First-principles data

RhSn2 (space group I4/mcm, tetragonal), ε_biax = +2% in the (001) plane by TM -> volume 19.8 Å³/atom; vs experiment: unstrained RhSn2 (I4/mcm): volume = 19.25 Å³/atom (diffraction)
C49 Si2Ti (space group Cmcm, orthorhombic) by vdW-DF-cx -> volume 14.1 Å³/atom; vs experiment: Si2Ti (Fddd): volume = 14.14 Å³/atom (diffraction)